Computed values

Compound  Symmetry  Method  Remark  Result  observed
MoK3O3F3  R3, no. 146  PBEsol  -  elastic constant C13 23.96 GPa; elastic constant C33 37.81 GPa; elastic constant C44 18.41 GPa; Poisson's ratio (Hill average) 0.302  -
BeLi2SiSe4  I-4, no. 82  PBEsol  -  elastic constant C13 37.93 GPa; elastic constant C33 53.25 GPa; elastic constant C44 31.47 GPa; Poisson's ratio (Hill average) 0.303  -
ZrPd2Cu intermetallic  I4/mmm, no. 139  PBEsol  -  elastic constant C13 142.8 GPa; elastic constant C33 266.5 GPa; elastic constant C44 82.44 GPa; Poisson's ratio (Hill average) 0.331; longitudinal speed of sound in a polycrystal 5.187 km/s; transverse speed of sound in a polycrystal 2.605 km/s  -
RbScTl2Cl6  R3  PBEsol  -  elastic constant C13 13.60 GPa; elastic constant C33 14.59 GPa; elastic constant C44 7.00 GPa; Poisson's ratio (Hill average) 0.381  -
LaIrAl2  R3m  PBEsol  -  elastic constant C13 53.63 GPa; elastic constant C33 110.9 GPa; elastic constant C44 28.74 GPa; Poisson's ratio (Hill average) 0.318; longitudinal speed of sound in a polycrystal 4.368 km/s; transverse speed of sound in a polycrystal 2.256 km/s  -
Al2GeTe  I-42d, no. 122  PBEsol  -  elastic constant C13 40.25 GPa; elastic constant C33 82.48 GPa; elastic constant C44 36.50 GPa; Poisson's ratio (Hill average) 0.273; longitudinal speed of sound in a polycrystal 4.815 km/s; transverse speed of sound in a polycrystal 2.689 km/s  -
MoRh2Al  P4/mmm  PBEsol  -  elastic constant C13 187.6 GPa; elastic constant C33 363.9 GPa; elastic constant C44 174.0 GPa; Poisson's ratio (Hill average) 0.262; longitudinal speed of sound in a polycrystal 6.665 km/s; transverse speed of sound in a polycrystal 3.787 km/s  -
KCo2Se2  I4/mmm  r2SCAN  doubtful: it relaxed to a cell whose proportions differ from the given one's by over 8%  elastic constant C13 24.23 GPa; elastic constant C33 63.58 GPa; elastic constant C44 18.72 GPa; largest spin moment on one atom 2.224 μB; Poisson's ratio (Hill average) 0.267; longitudinal speed of sound in a polycrystal 3.822 km/s  ordered moment 0.72 μB (single crystal, for Co, SQUID-VSM magnetisation)